r2SCAN+D4 run on Sb3AsI12Br8Cl24 [P-1, No. 2] finished: density = 3.56 g/cm³, energy above competing phases = 18 meV/atom
DFT-r2SCAN run on Zn7Ni16Tm6 [Fm-3m, No. 225], interstitial C (C_i) (remark: 4f moments left out) finished: volume that one added C atom takes up = -1.4 Å³, change of the cell's net moment with one C atom added = 0.00 μB
r2SCAN+rVV10 run on MgGeTeO6 [P-31c, No. 163] finished: net moment = 0.00 μB per atom
DFT-r2SCAN run on SnRuMn2 [I-4m2, No. 119] finished: density = 8.87 g/cm³, energy above competing phases = -47 meV/atom, cohesive energy = 4.20 eV/atom, states at Fermi level = 0.34 per eV per atom
r2SCAN+rVV10 run on Pt4AlSn3Te4 [P1] finished: bulk modulus = 112 GPa
DFT-r2SCAN run on WAl2O6(111) surface [Pnma, No. 62] finished: surface energy = 1.18 J/m²
r2SCAN+rVV10 run on CuLi2As [F-43m, No. 216] finished: volume = 12.9 Å³ per atom
DFT-r2SCAN run on ZnAg2Br4 [Fd-3m, No. 227] finished: net moment = 0.00 μB per atom
r2SCAN+rVV10 run on Sr4Li4Sb3As(010) surface [Pmn21, No. 31] finished: ionization potential = 2.40 eV
DFT-r2SCAN run on LaCuO3 [R-3c], (11-20) surface finished: surface energy = 1.20 J/m²
DFT-PBEsol run on Sn3Ca [Pm-3m, No. 221] finished: volume = 25.8 Å³ per atom [experiment: volume 26.49 Å³/atom (diffraction)]
an estimate of Ce³⁺'s light (PBEsol ΔSCF and a learned potential's force constants, scaled to measurement) run on Gd2Si2O7 [Pnma, No. 62] finished: estimated energy of Ce³⁺'s 5d-4f emission = 3.54 eV
r2SCAN+rVV10 run on InBiO3 [Pnma, No. 62] finished: net moment = 0.00 μB per atom
the study of a defect (r2SCAN+rVV10, against HSE06's band edges) run on InSbO4 [I41md], Zn on In's site finished: dopant's formation energy in mid-gap = 2.05 eV
DFT-r2SCAN run on ZrInF7 [P21/c, No. 14] finished: calculated least direct gap = 6.64 eV
DD-r2SCANH with spin-orbit coupling run on BiNa2S2 [P-1, No. 2] finished: excess of the least direct gap over the band gap by DD-r2SCANH = 0.26 eV